Simulation summary

With HSEsol, we obtain for trigonal calcium iodide (P-3m1, no. 164) an atomic volume of 41.1 Å^3/atom.
Calculations on chalcostibite copper antimony disulfide with BLYP (remark: the highest polar mode's) yield a frequency of the q = 0 transverse optical mode of 306 cm^-1.
With B3LYP, we obtain for orthorhombic magnesium orthoborate (Pnnm, no. 58) a high-frequency dielectric constant of 2.68.
Calculations on cubic lead fluoride (Fm-3m, no. 225) with r²SCANh yield a highest Γ phonon frequency (with NAC) of 332 cm^-1 and a zone-center LO phonon frequency of 332 cm^-1. In the lab, PbF2 (Fm-3m) shows a zone-centre LO phonon of 337 cm⁻¹ (β).
With revTPSS, we obtain for C15 TaV2 (Fd-3m) a bulk modulus of 213 GPa. Experimentally, it has a bulk modulus of 194 GPa (C15, 298 K).
Calculations on K3YF6 (P21/c) with HSEsol yield a formation energy per atom of -3.48 eV atom⁻¹.
With optB86b-vdW, we obtain for 2H-tin disulfide an atomic volume of 23.1 Å^3/atom.
With DFT-HSE06, we obtain for GdFeO3 (Pnma) (on the r2SCAN+U structure) (remark: on the structure from r²SCAN+U, of the electrons alone, at long wavelengths) a refractive index n of 2.26 and an optical birefringence of 0.0420.
Calculations on tetragonal intermetallic MnNi (P4/mmm, no. 123) with vdW-DF2 (remark: in its own antiferromagnetic order) yield a magnetic moment of 0.00 μB per atom.
Calculations on phenakite (beryllium silicate) with BLYP yield a G (polycrystalline average) of 98.7 GPa, an isotropic modulus of elasticity E of 248 GPa, an effective isotropic Poisson ratio of 0.257, a C11 of 306 GPa, a C12 of 122 GPa and a C13 of 79.0 GPa. Measurements on Be2SiO4 (R-3) find a shear modulus of 98.9 GPa (phenacite, single crystal, 298 K, isotropic average), a C11 of 341.9 GPa, a C12 of 148 GPa and a C13 of 136 GPa.
With r²SCAN+D4, we obtain for zinc blende copper(I) fluoride a lattice parameter a of 4.763 Å.
Calculations on TlAgTe2 (I-4m2) with r²SCAN0 yield a lattice parameter a of 3.524 Å and a lattice parameter c of 18.925 Å. Measurements on it find a = 3.92, c = 15.22 Å (diffraction).
Calculations on KInSe2 (C2/c) with BLYP yield a lattice parameter a of 11.935 Å, a unit-cell edge length b of 11.981 Å, a lattice parameter c of 16.187 Å and an angle β between lattice vectors a and c of 99.60 deg.
Calculations on Y3Sc2Al3O12 (Ia-3d) (on the r2SCAN structure) with DFT-HSE06 yield a calculated electronic band gap of 6.10 eV. In experiments on Y3Sc2Al3O12 (Ia-3d), the band gap is 6.0 eV (garnet, 298 K).
With r²SCANh, we obtain for orthorhombic MgCs2Ge3Se8 (P2_12_12_1, no. 19) a calculated electronic band gap of 2.60 eV. Experiment gives it a band gap of 2.04 eV (orthorhombic).
Calculations on cubic MnKCs2F6 with AM05 yield a lattice parameter a of 9.103 Å. In the lab, it shows a = 9.067 Å (single crystal, single-crystal X-ray diffraction).
Calculations on triclinic CsCuS6 (cesium copper sulfide) (P-1, no. 2) with HSE06+D3 yield a lattice parameter a of 7.029 Å, a unit-cell edge length b of 10.492 Å, a lattice parameter c of 11.026 Å, a lattice angle α of 74.60 deg, an angle β between lattice vectors a and c of 86.69 deg and a γ of 78.81 deg.
With DFT-r2SCAN, we obtain for tetragonal Sc2Cu2Sr3O5S2 (I4/mmm, no. 139) a calculated E_g^dir of 2.24 eV. In experiments on it, the band gap is 3.11 eV (powder, diffuse reflectance).
Calculations on trigonal SrCd2Sb2 (strontium cadmium antimonide) (P-3m1, no. 164) with r²SCAN0 yield a lattice parameter a of 4.731 Å and a lattice parameter c of 7.868 Å. Measurements on it find a = 4.709, c = 7.822 Å (diffraction).
Calculations on zircon-type terbium vanadate with r²SCAN+D4 yield a lattice parameter a of 7.138 Å and a lattice parameter c of 6.283 Å. In the lab, it shows a = 7.177, c = 6.326 Å (powder).
Calculations on tetragonal SrAuSi3 (strontium gold silicide) (I4mm, no. 107) with revPBE yield an atomic volume of 20.1 Å^3/atom.
Calculations on AlB2-type zirconium diboride with DFT-r2SCAN yield a G (polycrystalline average) of 238 GPa, an isotropic modulus of elasticity E of 538 GPa, an effective isotropic Poisson ratio of 0.132, a C11 of 577 GPa, a C12 of 55.4 GPa and a C13 of 122 GPa. As measured, ZrB2 (P6/mmm) has a shear modulus of 225 GPa (298 K, common value for TiB2, ZrB2 and HfB2), a Young's modulus of 489 GPa (AlB2 type (C32), ceramic, 99.8% dense), a Poisson's ratio of 0.14 (298 K), a C11 of 568 GPa (hexagonal), a C12 of 56.9 GPa (single crystal, 300 K) and a C13 of 120.5 GPa (single crystal, 300 K).
Calculations on TlCl (Pm-3m) with r²SCAN+rVV10 yield a cohesive energy of 3.05 eV atom⁻¹. As measured, it has a cohesive energy of 2.6 eV per atom.
Calculations on CsBi4Te6 (C2/m) with DFT-r2SCAN yield a formation energy per atom of -0.44 eV atom⁻¹.